| formula | space group | case | theory | remark | result | experiment |
|---|---|---|---|---|---|---|
| In4GaB2P7 | Imm2, no. 44 | biaxial ε∥ = +2%, (010) plane | DFT-r2SCAN | - | photon energy at which the absorption coefficient reaches 10 μm⁻¹ 2.272 eV; reflectance at 589 nm 34.99 %; refractive index at a wavelength of 589 nm 3.865; extinction coefficient at 589 nm 0.335; refractive index at a wavelength of 193 nm 1.485; extinction coefficient at 193 nm 2.679 | - |
| Ti5Al11 intermetallic | P4mm, no. 99 | +3.6% strain along the [110] axis, no transverse cell relaxation | BEEF-vdW | - | mean density of states in a window of roughly ±0.4 eV centred on EF 0.506 states/eV per atom; strain energy per atom 12.75 meV per atom; σ_uniaxial (tensile > 0) 7.072 GPa | - |
| Ti3Se2Te4 | P-3m1, no. 164 | in the Zr3Se2Te4 lattice | PBEsol+DMFT | - | maximum dynamically screened moment of a d shell in the paramagnetic state 0.197 Bohr magnetons; largest equal-time local magnetic moment of any d shell 1.506 Bohr magnetons; effective mass enhancement 1.174 | - |
| Fe3Co2 intermetallic | I4/mmm, no. 139 | - | PET-OMat-S (machine-learned potential) | - | heat of formation 0.0 eV/atom | - |
| Pb2Mg2SSe3 | P4mm, no. 99 | under 4.5 GPa | WC | - | calculated band gap Eg 0.8 eV | - |
| LuTi2Ir2 intermetallic | I4/mmm, no. 139 | - | DFT-HSE06 | - | average volume per atom 19 Å³/atom | - |
| RuIr3 | Pm-3m | on the lattice of ZrIr3 | DFT-HSE06 | - | calculated band gap Eg 0.0 eV | - |
| V6TaMn intermetallic | Cmmm, no. 65 | - | PET-OMat-S (machine-learned potential) | - | lowest optical phonon frequency at Γ (imaginary shown as negative) 105.7 cm^-1 | - |
| CaCdAs | C2/m | - | DFT-PBEsol | without LO-TO splitting | highest optical phonon frequency at Γ 207 cm^-1 | - |
| La2Y3ScSe9 (lanthanum yttrium scandium selenide) | P3m1, no. 156 | - | DFT-PBEsol | - | average volume per atom 26 Å³/atom | - |
| Mg2GeO4 | I-42d, no. 122 | biaxial ε∥ = -1.5%, (001) plane | rigid-ion Morse (force field) | - | average volume per atom 12 Å³/atom | unstrained Mg2GeO4 (Fd-3m): volume = 10.01 Å³/atom (diffraction) |
| Hf7SiC2N2 | Pmm2, no. 25 | - | SCAN | - | calculated band gap Eg 0.0 eV | - |
| H6SeSBr2 | R3m | +1% biaxial strain in the (0001) plane | HSE06+D3 | - | CBM effective mass 0.34 mₑ | - |
| CuAgAl2S2Te2 | P1, no. 1 | P1 ordering, 67% unlike pairs | DFT-r2SCAN | - | average volume per atom 24 Å³/atom | - |
| cubic SrVO3 | Pm-3m | - | SCAN | doubtful | maximum local spin moment 1.009 Bohr magnetons | - |
| CaZrTi2O7 (calcium zirconium titanium oxide) | C2, no. 5 | - | optB88-vdW | - | heat of formation -3.5 eV/atom | CaZrTi2O7 (zirconolite, C2/c): formation enthalpy = -3713.8 kJ/mol (298.15 K, oxide melt solution calorimetry) |